DFT results

LiBeP (P4/nmm), element: P
functional: an NMR calculation (GIPAW in PBEsol)
greatest NMR chemical shielding span of phosphorus-31: 110 ppm

chalcopyrite Ga0.5Al0.5P(2 1 1)
functional: r2SCAN meta-GGA
E_surf: 1.17 J m⁻²

Al2GaOs (P42/mnm)
functional: r2SCAN meta-GGA
computed minimum direct energy gap: 1.37 eV

TaLuPbCaO6 (P21), gap: HSE06, wavelength: 193, period: 100, width: 30, height: 150
functional: r²SCAN with the gap of HSE06, with independent particles
index of refraction of the film at 193 nm: 2.64
imaginary refractive index k of the film at 193 nm: 1.39

RhTa9O24 (P1)
functional: r²SCAN+rVV10
heat of formation: -2.96 eV per atom

SnThS (P4/nmm)
functional: r²SCAN+rVV10
shear elastic modulus: 60 GPa
E-modulus: 149 GPa

ZnCuO2 (P-4m2)
functional: r²SCAN+U
bulk modulus B: 131 GPa

Tc2BaB2 (I4/mmm)
functional: DFT (PBEsol)
heat of formation: -0.05 eV per atom

ordered Mg0.125Hg0.5Cd0.375 (I4/mmm)
functional: r2SCAN meta-GGA
volume: 22.5 Å3/atom

Ba4O3 (R-3m)
functional: anisotropic Eliashberg theory in r²SCAN
r2SCAN superconducting critical temperature from the anisotropic Eliashberg equations with any spin–orbit coupling (SOC) correction applied: 0.2 K

ordered Mg0.8Zn0.2Se (R3m)
functional: r²SCAN+rVV10
volume: 25.3 Å3/atom

alpha2-AlTi3
functional: r2SCAN meta-GGA
bulk modulus B: 121 GPa
experiment: bulk modulus 113 GPa

Pt3Ca2O8 (R-3m), temperature: 300, mass of: Pt, mass: 72.6
functional: Boltzmann equation in r²SCAN, with Pt's mass set to 72.6
share of κ_lat due to interband phonon tunnelling at 300 K (r2SCAN, Boltzmann equation, mass substitution on one element): 1.11 %
4-phonon to total scattering rate ratio τ_4ph⁻¹/τ_tot⁻¹ for heat-carrying modes with one element's mass rescaled (phonon BTE, r2SCAN, 300 K): 3.2 %
mean free path Λ_50 at which the normalized cumulative κ_lat reaches 0.5 (r²SCAN BTE, one element's mass modified, T = 300 K): 89.6 nm
lattice thermal conductivity along the a axis at 300 K from the Boltzmann transport equation in r2SCAN with the atomic mass of one element changed: 34.16 W/(m K)
κ_L along b at 300 K (r2SCAN, phonon BTE, modified mass for one element): 34.16 W/(m K)
κ_L along c at 300 K (r2SCAN BTE, mass of one atomic species changed): 18.84 W/(m K)

RuWB4(1 0 2) (Pmma)
functional: r2SCAN meta-GGA
E_surf: 3.32 J m⁻²

CaZn10In (I41/amd)
functional: r²SCAN with the coupling to phonons
electronic heat capacity coefficient γ_el (r2SCAN functional): 7.57 mJ/(mol K²)

β-Na2S2 (P63/mmc)
functional: r²SCAN+rVV10
volume: 21.5 Å3/atom
experiment: Na2S2 (R-3m): volume 26.23 Å³/atom (diffraction)